According to DFT-r2SCAN, Zn2AuEu2Sb3 [P63/mmc] (pressure: 0.5 GPa) has an average DOS within approximately ±0.4 eV of the Fermi level of 1.479 states/eV per atom, a spin polarization around the Fermi energy of 93.68 % and a largest on-site spin moment of 6.522 Bohr magnetons.

At the r²SCAN0 level, SnMg6O8 [Fm-3m] shows a calculated band-gap energy of 6.83 eV.

At the DFT-PBEsol level, Pb2GeCdTe4 [Cmmm] shows a formation energy of -0.22 eV atom⁻¹.

According to DFT-HSE06, ordered Cs2Sr0.5Ca0.5MgBi2 [Ama2] has a calculated band-gap energy of 1.19 eV.

At the vdW-DF3-opt1 level, Cs2GaH4F [P4/mmm] (remark: doubtful: it includes the strain energy of another functional's geometry) shows a formation energy of -0.74 eV atom⁻¹.

According to DFT-PBEsol, Al2CuTi2 [I4mm] has an average DOS within approximately ±0.2 eV of the Fermi level of 0.672 states/eV per atom.

Experiment gives unstrained BaIn2O4 (monoclinic, P21/c) a band gap of 2.8 eV (powder, diffuse reflectance). According to MS-B86bl, BaIn2O4 [P21/m] (-1.6% biaxial strain in the (100) plane) has a calculated band-gap energy of 2.64 eV.

At the DFT-PBEsol level, MgLa3Ce3Sn [P-4m2] (+3% biaxial strain in the (110) plane) shows an out-of-plane strain normal to (110) of -1.495 %.

According to DFT (LDA), InAg2BaSe4 [I-42m] has an average DOS within approximately ±0.2 eV of the Fermi level of 0.314 states/eV per atom.

At the DFT-PBEsol level, nickel carbide (Ni3C) [P6322] shows an average DOS within approximately ±0.2 eV of the Fermi level of 0.646 states/eV per atom.

According to WC, RbNa2Bi [Pmmn] has a lowest optical phonon frequency at Γ (imaginary shown as negative) of 42.88 1/cm.

At the AM05 level, ordered Mg0.5Zn0.5Pt3 [Fm-3m] shows an average DOS within approximately ±0.2 eV of the Fermi level of 0.899 states/eV per atom.

According to DFT-HSE06, ZnCdMgSe3 [P63mc] (pressure: 1.5 GPa) has an a of 4.151 angstrom, a c-axis lattice parameter of 20.44 angstrom, a mass density of 4.780 g cm⁻³, a ⟨dNN⟩ of 2.514 angstrom, a shortest Mg nearest-neighbour distance of 2.539 angstrom and a first-shell Mg bond distance (max.) of 2.559 angstrom.

At the DFT-HSE06 level, Hf7Ta [I4/mmm] shows a calculated band-gap energy of 0.00 eV.

At the DFT-r2SCAN level, NaCoBa2N [P4/mmm] shows a mass density of 4.884 g cm⁻³, a ⟨dNN⟩ of 2.595 angstrom, an a of 5.947 angstrom, a c-axis lattice parameter of 3.562 angstrom and a mean distance d_avg of the 10 nearest atoms from the Na site of 3.485 angstrom.

According to DFT-r2SCAN, FeS2I [C2/m] (+3% (001) biaxial strain) has an average DOS within approximately ±0.4 eV of the Fermi level of 0.457 states/eV per atom and a largest on-site spin moment of 0.995 Bohr magnetons.

According to rev-vdW-DF2, C2N2Te2 [P212121] has an atomic volume of 23.1 Å³/atom.

At the MS-PBEl level, Al2Cr3TaC2 [P3m1] shows an average DOS within approximately ±0.2 eV of the Fermi level of 0.592 states/eV per atom.

According to DFT-HSE06, SnCoMg2 [P63/mmc] (-0.5% (0001) biaxial strain) has an average DOS within approximately ±0.2 eV of the Fermi level of 0.326 states/eV per atom.

According to DFT-PBEsol, K2Ag2CuPdS4 [Cm] (on the lattice of K2Na2CuPdS4) (remark: doubtful: a control may not isolate what it is meant to, or may not be quite as described) has an average DOS within approximately ±0.2 eV of the Fermi level of 0.219 states/eV per atom.

At the DFT-PBEsol level, Y2FeC [Immm] (spins alternating (001) planes) shows an a of 3.496 angstrom, a b of 3.639 angstrom, a c-axis lattice parameter of 12.67 angstrom, a mass density of 5.061 g cm⁻³ and a ⟨dNN⟩ of 2.110 angstrom.

At the TPSS level, CaIr2In2 [I4/mmm] (+3% uniaxial strain along [001]) shows an average DOS within approximately ±0.2 eV of the Fermi level of 0.472 states/eV per atom, a ΔE vs. the undeformed cell of 4.460 meV/atom and an axial stress under uniaxial loading (tensile positive) of 2.353 GPa.

According to DFT-r2SCAN, Sn2Ni3Sb [P4/mmm] has a mass density of 9.068 g cm⁻³, a ⟨dNN⟩ of 2.718 angstrom, an a of 3.185 angstrom, a c-axis lattice parameter of 9.666 angstrom and a mean distance d_avg of the 12 nearest atoms from the Ni site of 2.887 angstrom.

According to vdW-DF-C09, NiCo2Fe3 [C2/m] (pressure: 9 GPa) has a net spin moment of 1.48 μ_B/atom.